Calculated properties

| Crystal | Space group | Method | V/N [A^3/atom] | experiment |
|---|---|---|---|---|
| beta-tin Ge | I41/amd | GGA-PBEsol | 18 | Ge (Fd-3m): volume 22.63 Å³/atom (diffraction) |
| chalcopyrite Ga₀.₅Al₀.₅P | - | r²SCAN+D3(BJ) | 20 | - |
| HfSe₂ | P2₁/c | MACE-MPA-0 (machine-learned potential) | 23 | - |
| Cs₂HfTiBr₆ | P3̄m1 | PET-OMat-S (machine-learned potential) | 34 | - |